Computed values

We ran MACE-MPA-0 (machine-learned potential) on Cd1 Hg1 S1 Se1 [R3m, #160] (-1.5% uniaxial strain parallel to [0001]) (remark: without LO-TO splitting) and found that its highest phonon wavenumber at q = 0 (without LO–TO splitting) is 241 cm-1.

When CdIn [Pm-3m] is calculated with LAK, the DOS(EF) is 0.433 states/eV per atom and the average electron speed at the Fermi level is 14.69 10⁵ m/s.

When S1 Se1 Te2 Zn4 [Amm2, #38] is calculated with PBE+D4+SOC, the electron effective mass m* is 0.11 m_0.

We ran MACE-MPA-0 (machine-learned potential) on ZnSn3O4 [P4/mmm] and found that its volume per atom is 18.3 Å3/atom.

When a sheet of Ge2 S5 Sb1 Sc1 (in-plane strain: -2%, biaxial) is calculated with GGA-PBE (remark: doubtful), the valence band maximum below the vacuum level is 6.26 eV.

When fcc cobalt is calculated with GGA-PBE, the magnetization M is 1.64 μB per atom. Experimentally, it has a saturation moment per atom of 1.7 μB (fcc, approximate value).

We ran GGA-PBEsol on Ba2 Cl1 Cu1 O2 [R-3m, #166] ((0001)-plane biaxial strain: -1%) and found that its strain perpendicular to the (0001) plane is 1.036 %.

When HfZrRe2Si2 (hafnium zirconium rhenium silicide) [Pm, #6] is calculated with SevenNet-0 (machine-learned potential), the heat of formation is -0.77 eV atom⁻¹.

We ran SevenNet-l3i5+D3(BJ) (machine-learned potential) on CaBaHf2O6 (calcium barium hafnium oxide) [P4/mmm, #123] and found that its lowest Γ-point phonon frequency excluding acoustic modes (imaginary reported as negative) is -121.4 cm-1.

When TaVSe5 [I4mm] is calculated with GGA-PBEsol, the volume per atom is 36.3 Å3/atom.

We ran LDA on C1 Na4 O6 Zr1 [C2, #5] (+3% (010) biaxial strain, out-of-plane dimension fixed) and found that its electron effective mass m* is 0.58 m_0.

We ran PET-OMAD-S (machine-learned potential) on Sn3Si7 (tin silicide) [R3m, #160] (+2% uniaxial strain parallel to [11-20]) and found that its volume per atom is 24.2 Å3/atom.

We ran SevenNet-l3i5 (machine-learned potential) on rutile hafnia and found that its volume per atom is 12.7 Å3/atom. As measured, HfO2 (P21/c) has a volume of 11.53 Å³/atom (diffraction).

We ran PW91 on the Co-Ag-Zn compound CoAgZn2 [P4/mmm, #123] ((001)-plane biaxial strain: +0.5%) and found that its average electron speed at the Fermi level is 4.873 10⁵ m/s.

When Ge1 O7 Sc2 Si1 [Cm, #8] is calculated with LDA (remark: doubtful: it includes the strain energy of another functional's geometry), the heat of formation is -3.17 eV atom⁻¹.

When Ca2MnNbO6 [P4/mmm] is calculated with r²SCAN, the magnetization M is 0.38 μB per atom.

We ran MACE-MPA-0 (machine-learned potential) on As4 Ba8 H2 O1 [I4/mmm, #139] and found that its second-order elastic constant C44 is 12.03 GPa, its νH is 0.293, its vL (polycrystal) is 3.383 km s⁻¹, its transverse sound velocity vt of the polycrystalline aggregate is 1.829 km s⁻¹ and its elastic Debye temperature θD is 191.7 K.

We ran r²SCAN on Al1 B1 N2 [R3m, #160] ((0001)-plane biaxial strain: +1%) and found that its volume per atom is 8.3 Å3/atom.

When the W-Fe-Ni compound W6FeNi [Pm-3, #200] is calculated with GGA-PBE, the D(E) averaged from about 0.2 eV below to about 0.2 eV above EF is 0.914 states/eV per atom, the spin polarization near EF is 6.19 % and the maximum spin magnetic moment on a single atom is 1.771 Bohr magnetons.

We ran SevenNet-l3i5 (machine-learned potential) on FeCoNi [P3m1] (+1.5% uniaxial strain along [0001]) and found that its volume per atom is 10.9 Å3/atom.

We ran PET-OMat-S (machine-learned potential) on Rb4PtPdC4 (rubidium platinum palladium carbide) [P-3m1, #164] and found that its bulk modulus K is 34 GPa.

When InGaO3 (indium gallium oxide) [P63/mmc, #194] is calculated with LDA, the hole conductivity effective mass (directional harmonic mean) is 1.571 m_0.

We ran LDA on ScNiP [F-43m] and found that its lowest Γ-point phonon frequency excluding acoustic modes (imaginary reported as negative) is 267.1 cm-1.

We ran HSE06@PBE on In2Ga2SSe3 [P3m1] and found that its calculated smallest direct gap is 1.228 eV.

We ran revTPSS on ScAl2N3 (scandium aluminum nitride) [P3m1, #156] ((0001)-plane biaxial strain: -1%) and found that its strain-induced change in total energy is 3.011 meV per atom and its mean biaxial stress (tension positive) is -3.790 GPa.

When Al2 As1 B2 N3 [Pmm2, #25] (at p = 2 GPa) is calculated with rev-vdW-DF2, the calculated smallest direct gap is 0.926 eV.

When MoSiC2 [P63mc] is calculated with GGA-PBEsol, the D(E) averaged from about 0.2 eV below to about 0.2 eV above EF is 0.351 states/eV per atom.

We ran GGA-PBEsol on Sr2TiPbO6 (strontium titanium lead oxide) [I4/m, #87] and found that its volume per atom is 13.2 Å3/atom.

When CsNaSnN2 (cesium sodium tin nitride) [P-4m2, #115] is calculated with PET-OMat-S (machine-learned potential), the volume per atom is 22.6 Å3/atom.

We ran GGA-PBE on Al3 As1 Sb2 [P3m1, #156] ((11-20)-plane biaxial strain: -1.5%) and found that its volume per atom is 27.4 Å3/atom.

When Y2InN3 (yttrium indium nitride) [Immm, #71] is calculated with HSE06@PBE, the calculated bandgap is 2.42 eV.

We ran PET-OMat-S+D3(BJ) (machine-learned potential) on Bi5 Sb1 Se2 Te7 [P3m1, #156] ((0001)-plane biaxial strain: -0.5%) and found that its volume per atom is 32.1 Å3/atom.